[HSE06+D3] lithium yttrium indium sulfide Li₃YIn₂S₆ (C2/m, monoclinic): volume per atom = 18 A^3/atom
[r2SCANh] Sn₅Ga₂₀O₃₉Te (Cm, monoclinic): volume per atom = 12 A^3/atom
[r2SCAN] Ta₁₂CsGe₃C₆Cl₆ (P6̄2m, hexagonal): volume per atom = 17 A^3/atom
[r2SCAN] Al₂PdBa₂Si₃S₁₂ (I4/mcm, tetragonal): volume per atom = 27 A^3/atom
[r2SCAN] Mn-Pd compound MnPd (P4/mmm, tetragonal), no spin: volume per atom = 13 A^3/atom; vs measured: MnPd (Pm-3m): volume = 15.63 Å³/atom (diffraction)
[r2SCAN] HfAs₂O₇ (hafnium pyroarsenate) (P2₁/c, monoclinic): volume per atom = 16 A^3/atom
[r2SCAN+D4] HfPo4Te (Cmcm): volume per atom = 37 A^3/atom
[r2SCAN] Rh4In3Al (P2/m): volume per atom = 16 A^3/atom
[r2SCAN+rVV10] Sc2Te3 (P63/mcm): volume per atom = 30 A^3/atom; vs measured: Sc2Te3 (Fddd): volume = 29.41 Å³/atom (298 K, diffraction)
[r2SCAN+rVV10] K5Bi4RhSe2S8 (R-3m): volume per atom = 26 A^3/atom
[r2SCAN] CuSbSe (Cm, monoclinic): volume per atom = 26 A^3/atom
[r2SCAN] Co-Pd-Pt compound CoPdPt (R3̄m, rhombohedral): volume per atom = 14 A^3/atom
[r2SCAN+rVV10] SrZnO₂ (strontium zincate) (Pnma, orthorhombic): volume per atom = 14 A^3/atom; vs measured: volume = 13.90 Å³/atom (diffraction)
[PBEsol] U3Ni3Sb4 (I-43d): volume per atom = 20 A^3/atom
[r2SCAN] Ti₃CN (P3₁12, trigonal): volume per atom = 12 A^3/atom
[r2SCAN] NiZn20Si19P40 (P1): volume per atom = 19 A^3/atom
[r2SCAN] Si₂C (disilicon carbide) (I4̄2d, tetragonal): volume per atom = 14 A^3/atom
[r2SCAN] yttrium manganese iron oxide YMnFeO₄ (Pnma, orthorhombic): volume per atom = 13 A^3/atom
[HSE06] KBiO3 (R-3): volume per atom = 17 A^3/atom
[HSE06+D3] B₁₅PN₁₆ (P6₃mc, hexagonal): volume per atom = 10 A^3/atom
[r2SCAN] V2OsB2 (Pmmn): volume per atom = 10 A^3/atom
[r2SCANh] PbCu12Zn6Ge5S24 (P1): volume per atom = 19 A^3/atom
[r2SCANh] lanthanum copper gallium oxide La₆Cu₇GaO₁₄ (R3̄, rhombohedral): volume per atom = 17 A^3/atom
[r2SCAN] B2 NiAl (Pm-3m): volume per atom = 12 A^3/atom; vs measured: volume = 11.96 Å³/atom (diffraction)
[r2SCAN+U] WO₃ (tungstia) (Pnma, orthorhombic): volume per atom = 13 A^3/atom; vs measured: WO3 (P21/c): volume = 13.24 Å³/atom (diffraction)
[r2SCAN] TlCdZr₁₂C₆Te₄ (P6̄, hexagonal): volume per atom = 18 A^3/atom
[r2SCAN] YNdB₂N₄ (R32, rhombohedral): volume per atom = 12 A^3/atom
[r2SCAN] Zr₂ScRbO₂N₂ (R3m, rhombohedral): volume per atom = 13 A^3/atom
[PBEsol] In-Sn compound InSn₃ (P4̄m2, tetragonal): volume per atom = 27 A^3/atom
[r2SCAN] silver mercury aluminum oxide Ag₆HgAl₆O₁₃ (R3̄, rhombohedral): volume per atom = 11 A^3/atom
[r2SCAN] strontium thorium ruthenium sulfide SrTh₁₃RuS₁₃ (P4/mmm, tetragonal): volume per atom = 24 A^3/atom
[r2SCAN] Mo₃NH₃ (R3̄m, rhombohedral), no spin: volume per atom = 9 A^3/atom